Calculated properties

As measured, CdO (Fm-3m) has a volume of 12.95 Å³/atom (diffraction). We ran SevenNet-l3i5 (machine-learned potential) on tetragonal CdO (P4_2/mnm, no. 136) and found that its cell volume per atom is 17.9 Å3/atom.

We ran r2SCAN+rVV10 on trigonal Sc2Ge4InGaTe10 (P3m1, no. 156) and found that its cell volume per atom is 28.2 Å3/atom.